## TaRu3AlZn in I4/mmm
r²SCAN results
atomic volume: 14.2 Å³ per atom

## Cd3Se2Te in Pmm2
r²SCAN results
remark: without LO-TO splitting
ω_max(Γ): 188 cm⁻¹

## ordered NaBr0.75I0.25 in Pm-3m
PBE0 results
calculated bandgap: 5.78 eV

## Ga3PSb2 in P3m1
PET-OMat-S (machine-learned potential) results
remark: without LO-TO splitting
ω_max(Γ): 324 cm⁻¹

## Zr3SSeTe4 in P3m1, -1% isotropic strain within the (0001) plane
r2SCAN+rVV10 results
atomic volume: 28.3 Å³ per atom

## K2Li4LaAcAs4 in C2/m, +0.5% isotropic strain within the (001) plane
PET-OMat-S+D3(BJ) (machine-learned potential) results
atomic volume: 23.8 Å³ per atom

## C49 TiSi2
SevenNet-0 (machine-learned potential) results
lowest optical phonon frequency at Γ (imaginary shown as negative): 102.1 cm⁻¹

## AgSO4 in P-1, +3% biaxial strain in (010), no Poisson relaxation
PBEsol results
remark: without LO-TO splitting
ω_max(Γ): 1075 cm⁻¹
experimental value: unstrained AgSO4 (beta, monoclinic CuSO4-related, P21/c): highest zone-centre phonon 1184 cm⁻¹ (powder, Raman spectroscopy)

## TaNb3V4Al4 in Pmm2, +0.5% isotropic strain within the (001) plane
PET-MAD-S 1.6 (machine-learned potential) results
atomic volume: 15.7 Å³ per atom

## Nb6VZn in I4/mmm
r²SCAN results
remark: doubtful
ρ(300 K): 70.7 μΩ·cm

## La2Sc2Si2N in I4/mmm
HSE06 results
elastic stiffness constant C33: 160.3 GPa
elastic stiffness constant C44: 44.91 GPa
Poisson's ratio (Voigt–Reuss–Hill average): 0.227
polycrystalline longitudinal elastic wave velocity vl: 5.885 km/s
speed of sound (shear waves, polycrystal): 3.499 km/s
θD from the mean sound velocity: 413.1 K

## Li4OBr2 in I4/mmm, +0.75% uniaxial strain along [110]
r²SCAN results
remark: without LO-TO splitting
ω_max(Γ): 527 cm⁻¹

## Ni2AuIn in P4/mmm
OFR2 results
remark: doubtful
⟨vF⟩: 3.559 10⁵ m/s

## Ge5Se4Te in Immm
PET-OMat-S (machine-learned potential) results
lowest optical phonon frequency at Γ (imaginary shown as negative): -107.5 cm⁻¹

## Li2HfBr6 in P-31m
MGGAC results
remark: doubtful
hole effective mass (harmonic mean over directions): 1.557 m_e

## CaZrGeO5 in C2/c
PBEsol results
ΔEf: -2.80 eV atom⁻¹